Computed values

Task: estimate the GGA-PBEsol result for NbCu$_3$ (Pm$\bar{3}$m, #221).
Answer: mean atomic volume 13 Å^3/atom

Task: estimate the GGA-PBE result for ilmenite NaNbO$_3$.
Answer: mean atomic volume 13 Å^3/atom
Experiment gives it a volume of 12.83 Å³/atom (diffraction).

Q: What does PET-MAD-S 1.6 (machine-learned potential) give for NaAs$_3$ (R$\bar{3}$m, #166)?
A: The mean atomic volume is 34 Å^3/atom.

Q: What does GGA-PBEsol give for TiSiC$_2$ (P$\bar{4}$m2, #115)?
A: The mean atomic volume is 12 Å^3/atom.

Q: What does GGA-PBE give for ZrSi2 (Fddd)?
A: The mean atomic volume is 17 Å^3/atom.
Experiment gives ZrSi2 (Cmcm) a volume of 16.79 Å³/atom (diffraction).

Q: What does LDA give for α-KHF2 (I4/mcm)?
A: The mean atomic volume is 12 Å^3/atom.
When it is measured, the volume is 13.68 Å³/atom (diffraction).

Q: What does AM05 give for Al$_2$CGe (P6$_3$/mmc, #194)?
A: The mean atomic volume is 13 Å^3/atom.

Task: estimate the LDA result for NaIn$_2$ (P6$_3$/mmc, #194).
Answer: mean atomic volume 25 Å^3/atom

Task: estimate the GGA-PBE result for LiGa (Fd-3m).
Answer: mean atomic volume 16 Å^3/atom
As measured, it has a volume of 14.67 Å³/atom (diffraction).

Task: estimate the Vashishta (force field) result for InP (biaxially strained by +0.75% in the (111) plane).
Answer: mean atomic volume 25 Å^3/atom
When unstrained InP (F-43m) is measured, the volume is 25.41 Å³/atom (diffraction).

Q: What does r²SCAN give for alpha-MoB2 (P6/mmm)?
A: The mean atomic volume is 9 Å^3/atom.
In the lab, MoB2 (P6/mmm) shows a volume of 8.14 Å³/atom (diffraction).

Q: What does PET-OMat-S (machine-learned potential) give for O3-NaRhO$_2$ (R$\bar{3}$m, #166)?
A: The mean atomic volume is 11 Å^3/atom.
Experimentally, NaRhO2 (R-3m) has a volume of 10.75 Å³/atom (diffraction).

Task: estimate the PBE+D3(BJ) result for Na$_2$LiF$_3$ (Immm, #71).
Answer: mean atomic volume 11 Å^3/atom

Task: estimate the PET-OMAD-S (machine-learned potential) result for akimotoite (MgSiO$_3$) (at 6 GPa).
Answer: mean atomic volume 9 Å^3/atom
Measurements on MgSiO3 (R-3) at ambient pressure find a volume of 8.75 Å³/atom (diffraction).

Task: estimate the BLYP result for 3R-CuGaO$_2$.
Answer: mean atomic volume 12 Å^3/atom
Experimentally, it has a volume of 11.32 Å³/atom (diffraction).

Task: estimate the PET-MAD-S 1.6 (machine-learned potential) result for HfZr$_2$NbN$_4$ (P$\bar{6}$m2, #187).
Answer: mean atomic volume 12 Å^3/atom